Calculated properties

Ni31Si12 (space group P321) | r2SCAN+D4 | lattice parameter a: 6.576 angstrom | lattice parameter c: 12.112 angstrom [measured: a = 6.671 Å (trigonal P321, diffraction)]